DFT results

With r2SCAN+rVV10, we obtain for CaInSe2 [Fd-3m] a bulk modulus B of 53 GPa.

With r²SCAN, we obtain for Ti2WSi6 [C222] a bulk modulus B of 178 GPa.

Calculations on Tl5SrTiVS8 [P2] with HSE yield a theoretical smallest direct gap of 2.42 eV and a theoretical band gap in the presence of spin-orbit coupling of 2.28 eV.

Calculations on ZrMo8O26 [P-1] with rev-vdW-DF2 yield a ρ of 4.23 g/cm3 and an E_compound − E_competing phases of 41 meV/atom.

With phonons at Γ and the response to a field (r2SCAN+rVV10), we obtain for MgTe [Fm-3m] (temperature: 600, bands: hse06, carriers: electrons, doping: 19) a static permittivity entered in the AMSET transport calculation of 21.6 and an effective polar phonon frequency in energy units of 32 meV.

With r²SCAN, we obtain for WSi2 [C222] a cell volume per atom of 13 Å³ per atom. In the lab, WSi2 (I4/mmm) shows a volume of 13.48 Å³/atom (diffraction).

Calculations on LiV2O5 [Cmc21] with r2SCAN+U yield a maximum local magnetic moment of 0.60 μB, a saturation magnetisation μ_0M_s of 0.00 T and a FM stabilisation energy against the most favourable competing order of -13 meV per magnetic atom.

With r2SCAN+rVV10, we obtain for Rb3LiAg2Si3Te9 [P213] a bulk modulus B of 11 GPa.

Calculations on CuTiO3 (copper titanate) [P-1] with HSEsol yield a theoretical band-gap energy of 3.3 eV.

Calculations on Cs2InSb2 [Pnma] with r2SCAN+rVV10 yield a ρ of 4.69 g/cm3, an E_compound − E_competing phases of 6 meV/atom and an atomisation energy per atom of 2.53 eV atom⁻¹.

Calculations on CaBiTe4 [P-3m1] with r²SCAN yield a ΔH_f of -0.7 eV atom⁻¹.

With r²SCAN, we obtain for Ti2BO [Cmcm] a ΔH_f of -1.8 eV atom⁻¹.